Computed values

β-N4Si3 in #176 (+0.5% biaxial strain in the (0001) plane) was studied in DFT (PBE), where its calculated min. direct gap equals 4.560 eV. As measured, unstrained N4Si3 (cubic spinel, Fd-3m) has a band gap of 4.8 eV (powder, soft X-ray absorption and emission spectroscopy).
A nanosheet of MoS4Se2W2 (+4% biaxial strain in its plane) was studied in HSE06@PBE (remark: doubtful), where its E_vac − E_VBM equals 5.84 eV.